Calculated properties

formula	symmetry	case	functional	VBM depth below vacuum [eV]	experimental value
ordered In$_{0.5}$Al$_{0.5}$P(010) surface	Cm	10.0 Å thick film	HSE06@PBE	5.9	-
MgSc2GeO6	P21/c	(010) surface, 8.0 Å film	DFT (r2SCAN)	6.6	-
NaSb(001) surface	P2$_1$/c	5.5 Å thick film	HSE06@PBE	3.9	-
α-GeSe	Pnma	2D sheet, 3 layers thick	DFT (LDA)	4.8	GeSe (orthorhombic (GeS-type, Pnma)): ionisation energy 5.47 eV (photoemission)